Compound  Space group  Theory  Volume per atom [Å^3/atom]  lab value
triclinic C32H40N2S2  P-1  r2SCAN+rVV10  8.7  volume = 9.28 Å³/atom (100 K, diffraction)
tetragonal HgPd5S  P4/mmm  r2SCAN  15.9  -
monoclinic CH4N8O4  Pc  r2SCAN+rVV10  9.7  volume = 10.11 Å³/atom (200 K, diffraction)
monoclinic CaGeI4  C2/m  r2SCAN+rVV10  37.9  -
monoclinic AuS2Te3Y6  C2/m  r2SCAN+rVV10  25.8  -
Ta3WMo8  P1  r2SCAN  16.2  -
FeAsSe  P2/m  r2SCAN  16.2  -
monoclinic La4PSSb2  P2/m  r2SCAN+rVV10  30.4  -